DFT results

formula  symmetry  case  method  mean atomic volume [A^3/atom]  observed
Br2 Cl2 O1 Rb1 V1  C2  -  DFT (PBEsol)  27.5  -
Ti5Mo  P-3m1  -  EAM (force field)  17.4  -
Ge1 Si3 W2  P4mm  -  BEEF-vdW  14.1  -
Fe1 Tl3  P4₂/mnm  -  DFT (PBEsol)  23.2  -
Ag1 Na1 O2  C2/c  -  r2SCAN meta-GGA  14.8  -
half-Heusler NbIrGe  F-43m  uniaxial [111] strain of +3%  r2SCAN meta-GGA  18.1  unstrained NbIrGe (Pnma): volume 15.52 Å³/atom (diffraction)
Li2PdIn  F-43m  -  r2SCAN meta-GGA  16.1  -
Cr1 Ga1 S3  Cmc2₁  -  r2SCAN+rVV10  19.3  -
Br6 Ir1 Li1 Rb2  P-3m1  -  r2SCAN meta-GGA  30.5  -
Heusler MnFe₂Ge  -  -  vdW-DF-cx  11.2  -
Ir2 Mo1 Ti3  Cmmm  (001)-plane biaxial strain: +0.5%  OFR2  14.9  -
As1 Ca1 Mg2 P1  P3m1  3/3 superlattice  DFT (PBEsol)  22.0  -
Ir2 Nb1  I4/mmm  -  BLYP  16.7  -
Au4 Cs2 K1 Rb1 Se4  Imm2  uniaxial [100] strain of +2%  r2SCAN meta-GGA  35.2  -
Cu2HgSnSe2Te2  C2  -  HSE06 hybrid DFT  27.6  -
CdIn2SnO6  R-3  -  DFT (PBEsol)  13.5  -